First-principles data

At the r²SCAN+U shifted to the HSE06 gap level, Fe2V3Sb(PO4)6 [P1, no. 1] shows a direct absorption onset at α = 1 μm⁻¹ of 3.25 eV, a computed onset energy in excess of the band gap E_g of 0.21 eV, a direct absorption onset at α = 10 μm⁻¹ of 5.38 eV, a direct optical absorption coefficient α at λ = 589 nm of 0.00 per μm and an ideal solar cell efficiency for a 0.5 μm thick absorber with direct absorption only of 1.6 %.
At the r2SCAN meta-GGA level, Sc3Ag4Si4 [Immm, no. 71] shows an average imaginary part of the interband relative permittivity (800–2500 nm) of 20.
As measured, PdH (Fm-3m) has a bulk modulus of 147 GPa (X-ray diffraction to 100 GPa). At the r2SCAN meta-GGA level, beta-PdH shows a modulus of rigidity of 37.9 GPa, a Young modulus of 107 GPa, a ν of 0.41, a theoretical density of 10.3 g/cm3, a bulk modulus (K) of 188 GPa and a universal anisotropy index (5G_V/G_R + K_V/K_R − 6) of 2.3.
According to r2SCAN meta-GGA, Ac2OsO6 [P21/c, no. 14] has a maximum sphere-projected spin moment of 0.81 μB, an average spin splitting within 1 eV below the valence band maximum of 0.015 eV and an average spin splitting in the lowest 1 eV of unoccupied states of 0.009 eV.
According to r2SCAN meta-GGA, AgCo2Te4 [Fd-3m, no. 227] has an E_form of -0.1 eV/atom.
According to HSE06 hybrid DFT, C4N4Te [P212121] has a computed band-gap energy of 2.2 eV.
According to r2SCAN meta-GGA, Y2MgCoC [P4/mmm, no. 123] has a modulus of rigidity of 54.3 GPa, a Young modulus of 134 GPa, a ν of 0.24, a theoretical density of 4.75 g/cm3, a bulk modulus (K) of 84.1 GPa and a universal anisotropy index (5G_V/G_R + K_V/K_R − 6) of 1.4.
According to r²SCAN+rVV10 shifted to the HSE06 gap, AgSn2TeS3 [R-3m] has a zero-frequency electronic refractive index of 3.05, an optical permittivity ε_opt of 9.31, a real refractive index (589 nm) of 3.42, a Δn (long-wavelength limit) of 0.116, a birefringence at a wavelength of 589 nm of 0.002 and a direct absorption onset at α = 1 μm⁻¹ of 1.33 eV.
At the r2SCAN meta-GGA level, V2PtC [P63/mmc, no. 194] shows a DOS(E_F) of 0.56 per eV per atom.
At the r2SCAN meta-GGA level, Ni12ZnSb3 [P4/mmm, no. 123] shows a n(Sb 5p) per atom summed over filled states of 3.5 and an occupied Sb 5p band centre relative to E_F of -5.55 eV.
According to r2SCAN meta-GGA, ZrVSi [P4/nmm] has a DOS(E_F) of 0.43 per eV per atom.
At the HSE06 hybrid DFT level, Tl2Y2TiS6 [C2/m, no. 12] shows a computed band-gap energy of 1.5 eV.
At the r2SCAN meta-GGA level, AcIrBeN [P4/nmm, no. 129] shows a density of states at the Fermi level with spin-orbit coupling of 0.33 per eV per atom.
According to r2SCAN meta-GGA, Sb2O3 [P21/c, no. 14] has a distance between the nearest antimony and oxygen atoms of 1.95 Å.
According to r2SCAN meta-GGA, Mg2Fe3Sn [R-3m] (remark: metallic, and in good metals electrons carry most of the heat) has a K/μ of 1.72, a v_l of 5.33 km s⁻¹, a shear wave velocity of 3.05 km s⁻¹, an average sound velocity of 3.39 km s⁻¹, a Debye temp. of 396 K and a κ_L,min of 0.98 W m⁻¹ K⁻¹.
According to r2SCAN meta-GGA, Li3Ni2H7 [I4/mmm, no. 139] has an ω_p of 0.79 eV, an RMS Fermi velocity of 2.20 ×10⁵ m/s, a ρλ of 187 ×10⁻¹⁶ Ω m², a min. plasma freq. of 0.76 eV, a maximum plasma frequency of 0.81 eV and a resistivity–mean free path product along the best axis of 185 ×10⁻¹⁶ Ω m².
According to r²SCAN+U, CuMg14NiO16 [P4/mmm, no. 123] has an average electron effective mass of 4.10 mₑ.
According to r2SCAN meta-GGA, SrAuZn2Al [Imm2, no. 44] has a Re ε_r at 633 nm wavelength of -14 and an Im(ε) at 633 nm of 16.
According to r2SCAN meta-GGA, SrSnV2O8 [P-3m1, no. 164] has a main component V_zz of the EFG tensor at Sr of -10.5 ×10²¹ V/m², a η_Q(Sr) of 0.00, an abs(C_Q) for Sr of 77.4 MHz, a highest-frequency Sr NQR line of 12.9 MHz, a main component V_zz of the EFG tensor at Sn of -5.31 ×10²¹ V/m² and a η_Q(Sn) of 0.00.
At the r2SCAN meta-GGA level, Y2ScP3 [P-3m1, no. 164] shows an Y 4d PDOS at E_F (states/eV/Y atom) of 0.088, a Sc 3d PDOS at E_F (states/eV/Sc atom) of 0.087 and a P 3p PDOS at E_F (states/eV/P atom) of 0.077.
According to r2SCAN meta-GGA, Sr2PdCuP2 [P-6m2, no. 187] has an ω_p of 3.63 eV, an RMS Fermi velocity of 7.38 ×10⁵ m/s, a ρλ of 28.7 ×10⁻¹⁶ Ω m², a min. plasma freq. of 0.10 eV, a maximum plasma frequency of 4.45 eV and a resistivity–mean free path product along the best axis of 19.2 ×10⁻¹⁶ Ω m².
According to r²SCAN+rVV10, ordered Rb0.5Li0.5TlSe [Pmc21, no. 26] has an abs(C_Q) for Li of 0.253 MHz and a highest-frequency Li NQR line of 0.127 MHz.
According to r2SCAN meta-GGA, Pd2TiSi [Cmcm, no. 63] has an ω_p of 3.48 eV, an RMS Fermi velocity of 2.98 ×10⁵ m/s, a ρλ of 13.3 ×10⁻¹⁶ Ω m², a min. plasma freq. of 2.80 eV, a maximum plasma frequency of 3.80 eV and a resistivity–mean free path product along the best axis of 11.8 ×10⁻¹⁶ Ω m².
At the r2SCAN meta-GGA level, Ca2Ir2Ge2C [C2/m, no. 12] shows a reflectance dip wavelength of 520 nm and a R_min at the reflectivity dip of 38 %.